DFT results

When Al2SnTe4 (C2/c) is calculated with r2SCAN+rVV10, the volume is 32 Å³ per atom.
We ran r2SCAN+rVV10 on Tl2Ba2Se3 (R-3m) and found that its magnetic moment is 0.0 μB per atom.
We ran HSE on Cs2AgF5 (F222) and found that its calculated band gap is 2.1 eV.
We ran r²SCAN on TaNb3 (Pm-3n) and found that its calculated band gap is 0.0 eV.
We ran HSE06+D3 on HgInAlTe4 (I-4) and found that its calculated least direct gap is 1.90 eV, its density is 6.38 g/cm³ and its energy above competing phases is -6 meV/atom.
We ran r2SCAN+U on TlCoCl3 (P6_3/mmc) and found that its largest atomic moment is 2.66 μB, its magnetisation is 0.00 T and its lead of parallel spins over the best other order is -9 meV per magnetic atom.
We ran r²SCAN on KNaSeF6 (R3) and found that its magnetic moment is 0.0 μB per atom.
We ran r²SCAN on K2ZrO3 (C2/m) and found that its magnetic moment is 0.0 μB per atom.
When CsLi3(N3)4 (C2/m) is calculated with r²SCAN, the volume is 15 Å³ per atom.
We ran r²SCAN on CsCdTl3 (P4/nmm) and found that its volume is 35 Å³ per atom.
When CuMgI3 (P-3m1) is calculated with r2SCAN+rVV10, the formation energy is -0.8 eV per atom.
When MnCoPtAl (F-43m) is calculated with r²SCAN, the density is 10.54 g/cm³, the cohesive energy is 5.02 eV/atom and the states at Fermi level is 0.211 per eV per atom.
We ran r2SCANh on LuBiO3 (P4/nmm) and found that its volume is 16 Å³ per atom.
When K13Fe4O17 (P-1) (gap: HSE06, wavelength: 589, thickness: 500) is calculated with an independent-particle absorption spectrum (r2SCAN+U, shifted to HSE06's gap), the calculated height of the onset of absorption above the band gap is 0.00 eV, the refractive index at 589 nm is 2.11 and the birefringence at 589 nm is 0.374.
We ran r2SCANh on RbZn4P3 (P4/mmm) and found that its volume is 21 Å³ per atom. Experiment gives RbZn4P3 (P4/mmm) a volume of 20.74 Å³/atom (200 K, diffraction).
We ran r2SCAN+U on LaCoO3 (C2/c) and found that its volume is 12 Å³ per atom. When it is measured, the volume is 11.11 Å³/atom (diffraction).
We ran GGA-PBE on EuGdAlO4 (I4mm) and found that its calculated band gap is 0.1 eV.
We ran a learned potential, on a structure that the potential relaxed and DFT didn't on CoFeGaO4 (Cmc21) and found that its volume by a learned potential, on a structure that it relaxed and DFT didn't is 10.53 Å³ per atom, its formation energy by a learned potential, on a structure that it relaxed and DFT didn't is -1.774 eV per atom and its energy above rivals by a learned potential, on a structure that it relaxed and DFT didn't is 61 meV per atom.
When MnCrS2 (R-3m) is calculated with r²SCAN, the density is 4.25 g/cm³, the energy above competing phases is 77 meV/atom, the cohesive energy is 4.10 eV/atom and the states at Fermi level is 0.36 per eV per atom.
When Hf2MnFe4Pt (Fd-3m) is calculated with r²SCAN, the largest atomic moment is 3.64 μB, the magnetisation is 1.20 T, the size of the spin polarisation at Fermi level is 51 % and the lead of parallel spins over the best other order is 82 meV per magnetic atom.
When CoBeB (P-62m) is calculated with r²SCAN, the formation energy is -0.2 eV per atom.
We ran DD-RSH-CAM with spin-orbit coupling on CdIn2Se4 (P-42m) and found that its calculated band gap is 2.1 eV. In experiments on it, the band gap is 1.61 eV (α, 83 K, indirect, photoconductivity).
We ran r²SCAN on Na3Ba2V2Se8 (P2) and found that its volume is 30 Å³ per atom.
We ran r2SCAN+rVV10 on Bi2TeSe2 (Pnma) and found that its formation energy is -0.4 eV per atom. Experimentally, Bi2TeSe2 (R-3m) has a formation enthalpy of -0.265 eV/atom.